Computed values

Q: What does r²SCAN give for HfCoGe [Pnma]?
A: The magnetic moment is 0.3 Bohr magnetons per atom.

Q: What does an independent-particle absorption spectrum (r2SCAN, shifted to HSE06's gap) give for Cs2NaMoF6 [Fm-3m] (gap: HSE06, wavelength: 589, thickness: 500)?
A: The theoretical absorption onset relative to the band gap is 0.10 eV, the polarization anisotropy of the absorption onset is 0.02 eV, the linear absorption coefficient at a wavelength of 589 nm is 0.00 per μm, the theoretical maximum solar cell efficiency for a film 500 nm thick is 0.0 %, the RI at 589 nm is 1.56 and the optical anisotropy Δn (589 nm) is 0.000.

Task: estimate the r²SCAN result for Li2Fe5S8 [C2].
Answer: heat of formation -0.7 eV/atom

Task: estimate the GGA-PBE result for C54 TiSi2 [Fddd].
Answer: B0 142 GPa
Experimentally, it has a bulk modulus of 148.9 GPa (single crystal, Hill average of Nakamura's measured elastic constants).

Task: estimate the HSE result for BaP2O6 [Pc].
Answer: theoretical minimum vertical gap between the valence and conduction bands 7.23 eV

Q: What does GGA-PBE give for Cs2Hf4O9 [R-3m]?
A: The atomic volume is 16 A^3/atom.

Task: estimate the r2SCAN+U+rVV10 result for Cs2CoBr4 [Pnma].
Answer: maximum on-site magnetic moment 2.58 Bohr magnetons, saturation magnetization 0.00 T and FM stabilisation energy against the most favourable competing order -1 meV per magnetic atom

Q: What does r2SCAN+U give for NiCoMnF6 [P42nm]?
A: The maximum on-site magnetic moment is 4.24 Bohr magnetons, the saturation magnetization is 0.00 T and the FM stabilisation energy against the most favourable competing order is -22 meV per magnetic atom.

Q: What does r²SCAN give for Nb5FeB2 [I4/mcm]?
A: The heat of formation is -0.4 eV/atom.

Q: What does r2SCAN+U give for VOF [Pmn21]?
A: The density is 4.33 g/cm3 and the signed distance to the hull of all other phases (positive above) is -34 meV/atom.
Measurements on VOF (rutile, P42/mnm) find a density of 4.46 g/cm³ (directly observed density).

Q: What does r²SCAN give for Rb2HfF6 [P-3m1]?
A: The density is 4.99 g/cm3, the signed distance to the hull of all other phases (positive above) is -21 meV/atom and the cohesive energy Ec is 5.16 eV/atom.

Q: What does PBEsol, at 300 K with vibrations give for G-phase Ta6Ni16Si7?
A: The V(300 K) from PBEsol including phonons is 11.97 A^3/atom.

Task: estimate the HSE result for AuI [P42/ncm].
Answer: theoretical band-gap energy 2.4 eV

Q: What does r²SCAN give for Ag2MgFe2S5 [Cm]?
A: The maximum on-site magnetic moment is 3.42 Bohr magnetons, the saturation magnetization is 0.00 T and the FM stabilisation energy against the most favourable competing order is -391 meV per magnetic atom.

Q: What does r²SCAN give for ScOsBe2B2 [Cmmm]?
A: The atomic volume is 10 A^3/atom.

Q: What does GGA-PBE give for SrAu2Al3 [P6/mmm]?
A: The atomic volume is 20 A^3/atom.

Task: estimate the r2SCAN+rVV10 result for CsYMnTe3 [Cmcm].
Answer: magnetic moment 0.0 Bohr magnetons per atom

Task: estimate the GGA-PBE result for CsCl-type LuMg.
Answer: shear modulus μ 25 GPa and Young's modulus 63 GPa

Q: What does r2SCAN+rVV10 give for ferroelectric CsH2PO4?
A: The heat of formation is -2.0 eV/atom.
Measurements on CsH2PO4 (P21/m) find a formation enthalpy of -374 kcal/mol, or -2.027 eV/atom (298 K).

Task: estimate the GGA-PBE result for MgIn3 [Pm-3m].
Answer: heat of formation 0.0 eV/atom

Task: estimate the r²SCAN result for Rb2CuInCl6 [Fm-3m].
Answer: ε_elec from r2SCAN 5.10

Q: What does r2SCAN+U give for LiFe2O2(PO4) [C222]?
A: The atomic volume is 10 A^3/atom.

Task: estimate the r²SCAN result for Li5NiN2 [P6/mmm].
Answer: maximum on-site magnetic moment 0.73 Bohr magnetons, saturation magnetization 0.14 T, abs((N_↑ − N_↓)/(N_↑ + N_↓)) at EF 97 % and FM stabilisation energy against the most favourable competing order 7 meV per magnetic atom

Task: estimate the r2SCAN+rVV10 result for BaGa(BO3)F2 [P63/m].
Answer: B0 84 GPa

Q: What does r2SCAN+U give for MnReBr6 [P-31m]?
A: The magnetic moment is 0.0 Bohr magnetons per atom.

Q: What does GGA-PBE give for Ba3Fe8Ge2As6 [Amm2]?
A: The density is 5.93 g/cm3, the signed distance to the hull of all other phases (positive above) is 105 meV/atom, the cohesive energy Ec is 4.07 eV/atom and the DOS(EF) is 0.61 per eV per atom.

Q: What does GGA-PBE give for LiAlSi2O6 [P1]?
A: The heat of formation is -2.8 eV/atom.
Experimentally, LiAlSi2O6 (α-spodumene, C2/c) has a formation enthalpy of -3053.5 kJ/mol (298.15 K).

Q: What does r²SCAN give for Ba3ReO2N3 [C2/m]?
A: The heat of formation is -1.7 eV/atom.

Q: What does r²SCAN give for K2VAsO5 [Pm]?
A: The heat of formation is -2.1 eV/atom.

Q: What does HSE give for Tl3O3F [Pm]?
A: The theoretical band-gap energy is 1.1 eV.

Task: estimate the r2SCAN+rVV10 result for Li2CdCl4 [Pc].
Answer: atomic volume 22 A^3/atom

Q: What does r²SCAN give for K2AgF5 [C2]?
A: The magnetic moment is 0.0 Bohr magnetons per atom.